First-principles data

compound, symmetry, case, theory, remark, result, measured
A15 Nb3Al, -, r2SCAN-optimized structure, RPA, -, ΔHf -0.19 eV atom⁻¹, "formation enthalpy = -77 kJ/mol (powder, 298 K, Knudsen effusion vapour pressure)"
LiTi2O4 spinel, -, -, revPBE+D3, -, ΔHf -2.80 eV atom⁻¹, -
ZB GaAs, -, -, DFT-r2SCAN, -, aggregate shear modulus 47.8 GPa; aggregate Poisson's ratio 0.228; C12 49.4 GPa; C13 49.4 GPa; C44 60.5 GPa; C66 60.5 GPa, "shear modulus = 46.6 GPa, Poisson's ratio = 0.244 (isotropic average of measured elastic constants), C12 = 53.72 GPa (zincblende, single crystal, 298 K, adiabatic), C44 = 59.52 GPa (zincblende, single crystal, 298 K, adiabatic)"
monoclinic LaVI5O16, "P2_1/c, No. 14", -, DFT-r2SCAN, -, magnetization M 0.04 μ_B/atom, -
D022 VAl3, I4/mmm, -, rVV10, -, ΔHf -0.29 eV atom⁻¹, "formation enthalpy = -111 kJ/mol (at 298 K, by calorimetry)"
rock-salt AgBr, -, -, HSE06+D3, "of the electrons alone, at long wavelengths", optical refractive index 2.24; birefringence δ 0.000, refractive index = 2.2 (mid-IR optics)
B4C, Cm, -, r2SCAN+D3, -, V/N 7.2 Å^3/atom, -
spinel FeCr2O4, -, -, rev-vdW-DF2, -, ΔHf -1.83 eV atom⁻¹, "formation enthalpy = -1444.7 kJ/mol (chromite, 298 K)"
orthorhombic Mo2C, "Pbcn, No. 60", -, revPBE+D3, -, ΔHf -0.15 eV atom⁻¹, "formation enthalpy = -52.3 kJ/mol (orthorhombic, 298 K)"
KI, Fm-3m, -, HSEsol, -, ω_max(Γ) with LO-TO splitting 136 cm^-1; Γ-point LO phonon wavenumber 136 cm^-1, "zone-centre LO phonon = 138 cm⁻¹ (derived from TO frequency and measured dielectric constants, Lyddane-Sachs-Teller relation)"
AlB2-type YB2, P6/mmm, -, "MACE-MPA-0 (a learned potential that was trained on PBE), at its own relaxed structure and not DFT's", -, V/N 11.9 Å^3/atom, volume = 12.12 Å³/atom (diffraction)
KOs2O6, Fd-3m, -, DFT-r2SCAN, -, ΔHf -1.32 eV atom⁻¹, -
diopside (CaMgSi2O6), -, -, vdW-DF3-opt2, -, ΔHf -3.12 eV atom⁻¹, "formation enthalpy = -3210.8 kJ/mol (diopside, 298.15 K)"
rock-salt LaS, "Fm-3m, No. 225", -, revTPSS, -, aggregate shear modulus 40.8 GPa; polycrystalline Young's modulus E 106 GPa; aggregate Poisson's ratio 0.293; C11 212 GPa; C12 21.8 GPa; C13 21.8 GPa, -
hcp Zn, -, -, optB88-vdW, -, a 2.608 Å; lattice parameter c 5.293 Å, "a = 2.665, c = 4.946 Å (hexagonal)"
cubic NbFeSb, "F-43m, No. 216", -, revPBE, -, a 5.984 Å, "a = 5.95 Å (half-Heusler, ceramic)"
AgInTe2, I-42d, -, vdW-DF-cx, -, calculated band gap 0.06 eV, band gap = 1.03 eV
AsSeI, P21/c, -, r2SCAN0, -, ΔHf -0.19 eV atom⁻¹, -
orthorhombic Re2P, "Pnma, No. 62", -, HSE06+D3, -, a 5.461 Å; b lattice parameter 2.898 Å; lattice parameter c 9.883 Å, "a = 5.54, b = 2.939, c = 10.04 Å (diffraction, on the paper's own axes)"
akimotoite (MgSiO3), -, -, HSEsol, -, V/N 8.6 Å^3/atom, volume = 8.75 Å³/atom (diffraction)
rhombohedral CrBr3, -, -, DFT-HSE06, -, ω_max(Γ) with LO-TO splitting 318 cm^-1, -
tetragonal Tl6SI4, "P4/mnc, No. 128", -, vdW-DF2, -, a 9.719 Å; lattice parameter c 10.126 Å, "a = 9.176, c = 9.588 Å (293 K, diffraction)"
orthorhombic Bi2WO6, "Pca2_1, No. 29", -, BLYP, -, ΔHf -1.78 eV atom⁻¹, formation enthalpy = -1441 kJ/mol (oxide-melt solution calorimetry)
cubic Mg3Al2Si3O12, "Ia-3d, No. 230", r2SCAN-optimized structure, r2SCANh, -, calculated minimum direct energy gap 7.00 eV, "band gap = 8.7 eV (pyrope, 300 K, normal-incidence specular reflectance)"